Computed values

Formula; Space group; Functional; Cell volume per atom [A^3/atom]; lab value
Rb2AcLaSe4; P2/m; r²SCAN+SOC; 35; -
AuZr2Mg; #99; DFT-PBEsol; 20; -
Pt2NbTi3; #123; DFT-PBEsol; 16; -
Sc2Si; #189; DFT-PBEsol; 20; -
Nb3Se2Te4; #156; r²SCAN+rVV10; 26; -
Pt3S4TeSe; #8; r²SCAN+D3(BJ); 21; -
C15 ZrCo2; Fd-3m; MS2; 13; volume = 13.89 Å³/atom (diffraction)
SiP; #107; DFT (LDA); 16; SiP (Cmc21): volume = 20.64 Å³/atom (293 K, diffraction)
SrCuP; P63/mmc; DFT-HSE06; 21; -
BiGaS2; #13; DFT-PBEsol; 22; -
MoTa5; #123; MACE-MPA-0 (machine-learned potential); 18; -
GaIn4P2As3; Imm2; DFT-PBEsol; 26; -
IrLiS2; #166; DFT-r2SCAN; 16; -
SrSiNb2O8; #12; DFT-HSE06; 15; -
SrH2; #225; PET-OMAD-S (machine-learned potential); 16; SrH2 (Pnma): volume = 14.93 Å³/atom (293 K, diffraction)
In2Ni3Ge; #191; SCAN+rVV10; 16; -